First-principles data

formula, symmetry, experimental value, functional, atomic volume [A^3/atom]
ordered Hf0.5Zr0.5GeO4, #119, -, DFT-r2SCAN, 11.7
Bi2In2Te5, #164, -, r²SCAN+rVV10, 32.5
BaNb2O4, #57, -, DFT-r2SCAN, 14.3
CaLaO(BO3), #62, -, DFT-r2SCAN, 14.4
RbCeTe2, #166, volume = 39.57 Å³/atom (diffraction), r²SCAN+rVV10, 39.7
Nd3AgSiS7, P63, -, DFT-r2SCAN, 22.2
Fe15O16, #1, -, r²SCAN+U, 10.7
Fr3In2Br9, #167, -, r²SCAN+rVV10, 35.3
Sc3GeSe2, #71, -, DFT-r2SCAN, 20.7
RbNdS2, #166, "volume = 29.06 Å³/atom (293 K, diffraction)", r²SCAN+rVV10, 29.0
Na3VO3S, #161, -, DFT-r2SCAN, 15.9
U2Ru2Sn, P4/mbm, -, DFT-r2SCAN, 20.2
ThCF, #12, -, DFT-r2SCAN, 15.7
MoSeS, #164, -, r²SCAN+rVV10, 19.3
AgF, #194, AgF (Fm-3m): volume = 14.89 Å³/atom (diffraction), DFT-r2SCAN, 14.2
MnBr2, #164, -, r²SCAN+U+rVV10, 26.9
Ag3Bi3SnS8, #166, -, DFT-r2SCAN, 23.3
Sc3SbTe3, I4132, -, r²SCAN+rVV10, 28.4
Sr6ScAl(BO3)6, #148, -, DFT-r2SCAN, 11.8
NdSBr, #14, volume = 27.81 Å³/atom (diffraction), r²SCAN+rVV10, 28.0
V2O3, Iba2, V2O3 (R-3c): volume = 9.86 Å³/atom (diffraction), r²SCAN+U, 10.4
MgHfO3, #161, -, DFT-r2SCAN, 11.4
double perovskite Sr2MgMoO6, #87, Sr2MgMoO6 (P-1): volume = 12.29 Å³/atom (diffraction), DFT-r2SCAN, 12.3
Ag2Mo2O7, P-1, volume = 13.37 Å³/atom (diffraction), DFT-r2SCAN, 13.3